formula  space group  case  theory  volume [Å³ per atom]  lab value
TiSO$_{5}$  Pnma  -  GGA-PBE  14  volume = 12.95 Å³/atom (298 K, diffraction)
Hf$_{2}$TiCN$_{2}$  P-3m1  -  GGA-PBE  11  -
MnCoCuPb  F-43m  -  MACE-MPA-0 (machine-learned potential)  15  -
ordered Sr$_{0.5}$Ba$_{0.5}$ZrO$_{3}$  P4/mmm  -  GGA-PBE  15  -
ordered GaTe$_{0.5}$Se$_{0.25}$S$_{0.25}$  P3m1  -  PBE+D3(BJ)  26  -
ordered LaAg$_{2}$Mg$_{0.5}$Cd$_{0.5}$  P4/mmm  -  r²SCAN  24  -
AlB$_{3}$N$_{4}$  P-43m  -  r²SCAN  7  -
ordered Hg$_{0.5}$Zn$_{0.5}$S  P3m1  -  PET-OMat-S (machine-learned potential)  23  -
beta-InSe  -  -4.5% biaxial strain parallel to (0001)  PBE+D3  29  -
CuAlCl2Br2  Cm  -  PET-OMat-S+D3(BJ) (machine-learned potential)  23  -
Al$_{13}$Os$_{4}$  C2/m  -1.5% [100] uniaxial strain  GGA-PBE  15  -
PdGa$_{2}$Si$_{2}$  P-3m1  -  PET-OMAD-S (machine-learned potential)  17  -